Co4CaO8 [R-3m, no. 166], P replacing O (P_O) (site 2 of 2), 1 in 16 | PBE | length of lattice vector a: 5.654 Å | unit-cell parameter c: 16.43 Å | average of the 3 shortest interatomic distances from the doping site: 2.229 Å | change in cell volume per atom: 0.324 %
NbSiC2 [Cm], Sb substituting for Si (site 2 of 2), under +1.2% of biaxial strain in the (11-20) plane (on the ordered crystal's own axes), 12.5% Sb | PBE | length of lattice vector a: 5.642 Å | b-axis length: 3.236 Å | unit-cell parameter c: 11.15 Å | average of the 4 shortest interatomic distances from the doping site: 2.126 Å | change in cell volume per atom: 1.274 %
Cu | r²SCAN+rVV10 | cell volume per atom: 11.3 Å^3/atom [measured: volume = 11.81 Å³/atom (diffraction)]
Sn2GeSb6Te12, atomically thin sheet | HSE06@PBE | theoretical bandgap: 0.94 eV
Zn2CdMgO4 [Pm, no. 6] | PBEsol+U | electron effective mass m*: 0.17 m₀
NiAs-type MgTe [P63/mmc], (10-10) surface, 14.5 Å film | PBEsol | surface formation energy: 0.51 J/m^2
Hg5Se2Te3(100) surface [C2, no. 5], 15.4 Å film | PBE | electron affinity (EA): 4.99 eV
In2O3(100) surface [C2/m, no. 12], 12.9 Å film | PBE0+D3(BJ) | theoretical E_g^dir: 3.053 eV [measured: bulk In2O3 (cubic, Ia-3): band gap = 2.8 eV]